Calculated properties

Formula & Symmetry & System & measured & Method & Cell volume per atom [Å³/atom] \\
\hline
Cs2SnI6 & Fm-3m & - & volume 43.67 Å³/atom (293 K, diffraction) & N12 & 46.8 \\
B2 PdAl & - & - & - & LDA & 13.8 \\
BaAg2GeS3Se & #4 & biaxially strained by -2% in the (100) plane & - & PET-OMat-S (machine-learned potential) & 25.3 \\
SrLaPd2As2 & #44 & - & - & r2SCAN & 23.0 \\
C18Br2F10N2S2 & P21/c & at 8 GPa & C18Br2F10N2S2 (P21/c) at ambient pressure: volume 14.10 Å³/atom (110 K, diffraction) & r2SCAN+D3(BJ)-ATM & 11.0 \\
Pb2AlTaO6 & #225 & - & - & HSE06 & 12.0 \\
CsRbK4Br6 & C2/m & - & - & r2SCAN & 39.0 \\
C3H12AlN & R3m & +1.2% biaxial strain in the (11-20) plane & - & r2SCAN+D3(BJ) & 9.3 \\
Ni3CuAl2 & #156 & - & - & mBEEF & 11.8 \\
Ca2RuZnO6 & #87 & - & - & r2SCAN+D3(BJ)-ATM & 11.3 \\
Mg3ZnAl2P2N8 & #1 & - & - & PBEsol & 10.7 \\
Ge10Sn3SiC2 & Cm & - & - & PBEsol & 21.4 \\
KTlIn2Cl4 & #10 & - & - & PBEsol & 31.1 \\
Mo3VSe3Te5 & #156 & - & - & r2SCAN+rVV10 & 23.8 \\
SiSb4S7 & #164 & - & - & optB88-vdW & 24.1 \\
SnSb6Te10 & #166 & - & - & r2SCAN+D3(BJ)-ATM & 32.9 \\
AgI3 & R-3m & at 6 GPa & - & PET-OMAD-S+D3(BJ) (machine-learned potential) & 29.5 \\
TiIrCoAl & #216 & - & - & optPBE-vdW & 13.7 \\
In5AlN6 & #6 & - & - & BEEF-vdW & 15.3 \\
delafossite CuCoO2 & #166 & - & volume 10.05 Å³/atom (diffraction) & PBEsol & 9.7 \\
TiO2 & #36 & - & TiO2 (P42/mnm): volume 10.39 Å³/atom (diffraction) & SevenNet-0 (machine-learned potential) & 24.7 \\
CuO2F & #20 & biaxially strained by -3% in the (001) plane & - & rev-vdW-DF2 & 10.4 \\
TiV5 & #164 & - & - & r2SCAN & 13.9 \\
Cu2ZnSnS4 & I-42m & +2.25% uniaxial strain along [110] & unstrained Cu2ZnSnS4 (I-4): volume 20.02 Å³/atom (293 K, diffraction) & LDA & 19.3 \\